Calculated properties

ordered Sr0.5Ca0.5ZrO3 (space group I-42m, no. 121) was studied in LDA, where its volume per atom equals 13.0 Å³ per atom.
Ge3Si8C (space group Cm, no. 8) was studied in PBEsol, where its volume per atom equals 19.8 Å³ per atom.
Within r2SCAN+rVV10, ordered SnSSe0.75Te0.25 (space group Pm, no. 6) is found to have an E_form of -0.45 eV atom⁻¹.
Within PBE, an ultrathin sheet of ordered Hf0.5Zr0.5Se2 (in-plane strain: +1%, biaxial) is found to have a hole effective mass (harmonic mean over directions) of 0.176 m_0.
Within PBE, ordered Ba0.5Sr0.5ZrO3 (space group P4/mmm, no. 123) is found to have an electron effective mass of 0.48 m_0.
Within revTPSS, ordered In0.25Al0.75P0.5As0.5 (space group R3m, no. 160) (-2.25% isotropic strain within the (0001) plane) is found to have a calculated band gap of 1.11 eV.
Within LDA, ε-InSe (space group P-6m2, no. 187) (-3% isotropic strain within the (0001) plane) is found to have an elastic strain energy of 13.92 meV/atom and an average in-plane normal stress (+ tensile, − compressive) of -2.751 GPa.
Within PET-OMat-S (machine-learned potential), GeSi2 (space group P3m1) (-2% uniaxial strain along [0001]) is found to have a volume per atom of 21.1 Å³ per atom.
Within PBE, BiScO3 (space group R3c, no. 161) (-1% isotropic strain within the (0001) plane) is found to have an electron effective mass of 0.73 m_0.
Within vdW-DF, FeSb2 (space group Pnnm) (remark: without LO-TO splitting) is found to have a highest optical phonon frequency at Γ of 238 cm^-1. As measured, it has a highest zone-centre phonon of 277 cm⁻¹ (at 5 K, by infrared reflectance, on a single crystal).
PtSi (space group Pm-3m) was studied in PBE (remark: doubtful: it includes the strain energy of another functional's geometry), where its E_form equals -0.19 eV atom⁻¹. Measurements on PtSi (Pnma) find a formation enthalpy of -0.62 eV/atom (298.15 K).
Fe5Mo3 (space group Im-3m, no. 229) (+3.6% isotropic strain within the (111) plane) was studied in SevenNet-l3i5 (machine-learned potential), where its volume per atom equals 13.2 Å³ per atom.
Within LDA, KLi2BN2 (space group I4/mmm, no. 139) (+1.5% isotropic strain within the (110) plane) (remark: without LO-TO splitting) is found to have a highest optical phonon frequency at Γ of 1700 cm^-1.
Ag2S (space group Cmcm, no. 63) (+1.2% isotropic strain within the (100) plane) was studied in MACE-MPA-0 (machine-learned potential) (remark: doubtful: it relaxed to a cell whose proportions differ from the given one's by over 8%), where its elastic strain energy equals 0.387 meV/atom and its average in-plane normal stress (+ tensile, − compressive) equals 0.219 GPa.
Within HSE06@PBE, an ultrathin sheet of GeSb2Se2Te2 (in-plane uniaxial ε = +1%, ⊥ shortest lattice translation) (remark: doubtful) is found to have an electron affinity χ of 3.91 eV.
Within MACE-MPA-0+D3(BJ) (machine-learned potential), monoclinic NiP2 (-1.6% isotropic strain within the (100) plane) is found to have an elastic strain energy of 10.29 meV/atom and an average in-plane normal stress (+ tensile, − compressive) of -7.439 GPa.
Within LDA, ordered Hf0.5Zr0.5TaS4 (space group P2/m, no. 10) is found to have a density of states within about 0.4 eV of the Fermi energy of 0.352 states/eV per atom.
Sn2S3Se (space group P3m1) was studied in PBE+D3(BJ), where its unit cell dimension a equals 3.709 angstrom, its lattice constant c equals 23.50 angstrom, its density ρ equals 4.896 g/cm³ and its avg. NN distance r_NN equals 2.612 angstrom.
Within r2SCAN+D3(BJ), Zn4TeSe3 (space group P-43m) (at 4 GPa) is found to have a hole effective mass (harmonic mean over directions) of 0.268 m_0.
Within PBEsol, Sr2RuPbO6 (space group P4/mmm) is found to have a density ρ of 6.975 g/cm³, an avg. NN distance r_NN of 2.159 angstrom, a unit cell dimension a of 4.084 angstrom, a lattice constant c of 8.271 angstrom and a ⟨d_NN⟩ (Ru site, 6-fold coordination) of 2.004 angstrom.
Within PET-OMat-S (machine-learned potential), CsBiMo2O8 (space group P-3m1, no. 164) (remark: without LO-TO splitting) is found to have a highest optical phonon frequency at Γ of 881 cm^-1.
A sheet of Hf2Zr3S10 (-1.2% biaxial strain in its plane) was studied in r²SCAN, where its electron affinity χ equals 5.26 eV.
Within PBE, rutile GeO2 (space group P42/mnm) (+1.5% biaxial strain in the (110) plane) (remark: without LO-TO splitting) is found to have a highest optical phonon frequency at Γ of 762 cm^-1. As measured, unstrained GeO2 (rutile-type, P42/mnm) has a highest zone-centre phonon of 873 cm⁻¹ (300 K, micro-Raman spectroscopy).
BaSr2Ru3O9 (space group P4/mmm) (+1% biaxial strain in the (100) plane) was studied in MACE-MPA-0 (machine-learned potential), where its volume per atom equals 13.0 Å³ per atom.